| Compound | Space group | Theory | Average volume per atom [Å^3/atom] | experimental value |
|---|---|---|---|---|
| lithium gadolinium oxide (LiGdO2) | Cmc2_1, orthorhombic | DFT-r2SCAN | 11 | - |
| fergusonite NbYO4 | C2/c, monoclinic | DFT-PBEsol | 12 | volume = 12.36 Å³/atom (diffraction) |
| lithium nickel chromium sulfide (Li3Ni2Cr3S8) | P-3m1, trigonal | r²SCAN+rVV10 | 15 | - |
| lithium europium fluoride (LiEuF3) | R-3c, rhombohedral | DFT-r2SCAN | 11 | - |